First-principles data

| Formula | Space group | Functional | Remark | B$_{0}$ [GPa] | expt. |
|---|---|---|---|---|---|
| rock-salt SrS | Fm-3m | rev-vdW-DF2 | - | 52 | bulk modulus = 58 GPa (powder) |
| CoPd$_{2}$ | #12 | PET-OMat-S (machine-learned potential) | - | 161 | - |
| Po | #221 | DFT-r2SCAN | - | 49 | - |
| MgNiP | P4/nmm | DFT-PBEsol | - | 114 | - |
| Zr$_{4}$Cu$_{4}$SiGe$_{3}$As$_{4}$ | #121 | PET-OMat-S (machine-learned potential) | - | 118 | - |
| FrK$_{2}$AgAu$_{2}$Bi$_{2}$ | #12 | DFT-PBEsol | - | 20 | - |
| Cu$_{2}$In$_{5}$GaP$_{4}$S$_{4}$ | #121 | PET-OMAD-S (machine-learned potential) | - | 69 | - |
| Ba$_{4}$SnPbBi$_{5}$ | #6 | PET-OMat-S (machine-learned potential) | - | 29 | - |
| ordered Hf$_{1.75}$Ti$_{0.25}$Sn | #12 | PET-OMAD-S (machine-learned potential) | - | 116 | - |
| Rh$_{6}$CrReAs$_{8}$ | #8 | PET-OMat-S (machine-learned potential) | - | 143 | - |
| Ca$_{2}$PdIn | #123 | PET-OMat-S (machine-learned potential) | doubtful: it relaxed to a cell whose proportions differ from the given one's by over 8% | 42 | - |
| MgCdZn2SeS3 | Cm | MACE-MPA-0 (machine-learned potential) | - | 56 | - |
| La$_{2}$AgSi | #11 | PET-MAD-S 1.6 (machine-learned potential) | - | 58 | - |
| ZrAgAl | #187 | SevenNet-0 (machine-learned potential) | doubtful: it relaxed to a cell whose proportions differ from the given one's by over 8% | 101 | - |
| IrSn$_{4}$ | #125 | DFT-r2SCAN | - | 80 | - |
| Zr$_{4}$Au$_{4}$AlGa$_{3}$ | #215 | DFT-HSE06 | - | 129 | - |
| In$_{3}$GaAl$_{4}$SbAs$_{7}$ | #6 | MACE-MPA-0 (machine-learned potential) | - | 58 | - |
| Ag$_{5}$Cu | #38 | MEAM (force field) | - | 117 | - |
| Ti12HfIn3 | Imm2 | PET-OMat-S (machine-learned potential) | - | 101 | - |
| La$_{2}$PbO$_{5}$ | #55 | DFT-HSE06 | - | 146 | - |
| Ca$_{2}$Zn$_{4}$Al$_{3}$Sn | #21 | DFT-PBEsol | doubtful: it relaxed to a cell whose proportions differ from the given one's by over 8% | 66 | - |
| BaLa5Sb6 | C2/m | DFT-PBEsol | - | 51 | - |
| Hf$_{3}$SnO$_{8}$ | #215 | DFT-r2SCAN | - | 246 | - |
| Sn$_{2}$Ge$_{3}$SiC$_{2}$ | #6 | PET-OMat-S (machine-learned potential) | - | 56 | - |